orthorhombic RhPtCuAl (No. 47)
functional: DFT (PBEsol)
volume: 13 Å³/atom

rhombohedral MgSe₂ (No. 166), +2.4% biaxial strain parallel to (0001)
functional: AM05
volume: 26 Å³/atom

wurtzite beryllium monosulfide, at 3 GPa
functional: PET-OMat-S (machine-learned potential)
volume: 14 Å³/atom

ZnTe (P42/mnm)
functional: r2SCAN+D3(BJ)
volume: 30 Å³/atom
experiment: ZnTe (F-43m): volume 28.22 Å³/atom (diffraction)

Zn2Sb (P63/mmc)
functional: DFT (PBEsol)
volume: 20 Å³/atom

L12 NbRu3 (Pm-3m), -0.8% biaxial strain in the (111) plane
functional: rMS-RPBEl
volume: 14 Å³/atom

rhombohedral silicon(IV) oxide (SiO₂) (No. 155), at 5 GPa
functional: OFR2
volume: 15 Å³/atom
experiment: SiO2 (P3221) at ambient pressure: volume 12.54 Å³/atom (diffraction)

trigonal CoNiCuSn₂ (No. 156)
functional: OFR2
volume: 15 Å³/atom

Li4ZnN2 (R-3m)
functional: SevenNet-0 (machine-learned potential)
volume: 11 Å³/atom

T′-lanthanum copper oxide (No. 139), +1% biaxial strain parallel to (001)
functional: DFT (PBEsol)
volume: 14 Å³/atom
experiment: unstrained La2CuO4 (Cmce): volume 13.63 Å³/atom (diffraction)

rhombohedral magnesium hexafluorostannate (MgSnF₆) (No. 148)
functional: r2SCAN+SOC
volume: 11 Å³/atom

rock-salt titanium(IV) carbide (No. 225), [111] axis strained uniaxially by -1%
functional: GFN1-xTB (tight binding)
volume: 10 Å³/atom
experiment: unstrained TiC (Fm-3m): volume 10.13 Å³/atom (diffraction)

CuHg2GaSe4 (I-42m)
functional: PET-OMat-S (machine-learned potential)
volume: 26 Å³/atom

hexagonal LuNi₃Cu₂ (No. 191)
functional: HSE06 hybrid DFT
volume: 14 Å³/atom

cubic SrCaPtCu (No. 216)
functional: LAK
volume: 25 Å³/atom

trigonal CdPb₅Se₃Te₃ (No. 156)
functional: PET-OMAD-S (machine-learned potential)
volume: 37 Å³/atom

hexagonal SrCuP (No. 194)
functional: r2SCAN meta-GGA
volume: 21 Å³/atom

Ta2Au2In (I4/mmm)
functional: HSE06 hybrid DFT
volume: 19 Å³/atom

monoclinic Au₄H₄SeS₃ (No. 8), -1.6% biaxial strain parallel to (100)
functional: rVV10
volume: 19 Å³/atom

tetragonal Pd₃Sn (No. 139)
functional: r2SCAN meta-GGA
volume: 16 Å³/atom
experiment: Pd3Sn (Pm-3m): volume 15.61 Å³/atom (diffraction)

monoclinic TaGaSeCl₄ (No. 5)
functional: SevenNet-l3i5 (machine-learned potential)
remark: doubtful: it relaxed to a cell whose proportions differ from the given one's by over 8%
volume: 35 Å³/atom

orthorhombic Ti₂Ni₂Si (No. 71)
functional: r2SCAN meta-GGA
volume: 13 Å³/atom

cubic Sc₄PSe₃ (No. 221)
functional: HSE03
volume: 20 Å³/atom

L12 TiIr₃ (No. 221)
functional: DFT (PBEsol)
volume: 14 Å³/atom
experiment: volume 14.21 Å³/atom (diffraction)

TiAuAl (Immm)
functional: AM05
volume: 16 Å³/atom

InGaSc4N6 (Cm)
functional: PET-OMat-S (machine-learned potential)
volume: 14 Å³/atom

cubic Ti₆AgAu (No. 200)
functional: DFT (PBEsol)
volume: 16 Å³/atom

Cs2O8IBr (I-4m2), +1% biaxial strain in the (001) plane
functional: PET-OMat-S+D3(BJ) (machine-learned potential)
volume: 22 Å³/atom

K3Hf2ZrTe6 (Cm)
functional: r2SCAN meta-GGA
volume: 31 Å³/atom

tetragonal VPd₇ (No. 139)
functional: r2SCAN meta-GGA
volume: 15 Å³/atom

cubic Hf₃ZrCN₃ (No. 221), +1.6% biaxial strain parallel to (110)
functional: PET-OMat-S (machine-learned potential)
volume: 12 Å³/atom

monoclinic Cd₂Pb₂BiAs₃ (No. 5)
functional: r2SCAN+rVV10
volume: 31 Å³/atom